Calculated properties

| Formula | Space group | System | Method | V/N [Å³ per atom] | experiment |
|---|---|---|---|---|---|
| perfluoromethane | C2/c | - | HSE06+D3(BJ) | 14.7 | volume 13.32 Å³/atom (diffraction) |
| SrAl2As2 | R-3m | - | SevenNet-l3i5 (machine-learned potential) | 25.5 | - |
| ScNi$_{6}$Zn | P$\bar{6}$m2 | - | DFT (PBEsol) | 11.6 | - |
| Cd$_{4}$Cu$_{2}$S$_{5}$O | C2/m | 2.5 GPa | MACE-MPA-0 (machine-learned potential) | 17.8 | - |
| BaMgAgGa | R3m | +2.4% uniaxial strain along [0001] | DFT (PBEsol) | 27.8 | - |
| MgRh$_{6}$Pd | C2/m | - | DFT (PBEsol) | 14.0 | - |
| ScPd$_{6}$In$_{2}$ | P$\bar{6}$2m | - | DFT (r2SCAN) | 16.6 | - |
| YO$_{2}$ | C2/m | - | DFT (PBEsol) | 12.6 | YO2 (P21/c): volume 17.16 Å³/atom (diffraction) |
| LaIr$_{2}$SnSi | I4mm | - | rMS-RPBEl | 19.6 | - |
| Al$_{2}$B$_{2}$P$_{3}$Sb | P3m1 | - | DFT (r2SCAN) | 17.6 | - |
| MoCrGaC | P$\bar{3}$m1 | - | DFT (PBEsol) | 11.9 | - |
| Ag$_{3}$InAl$_{2}$Se$_{6}$ | I$\bar{4}$ | 2 GPa | DFT (r2SCAN) | 24.9 | - |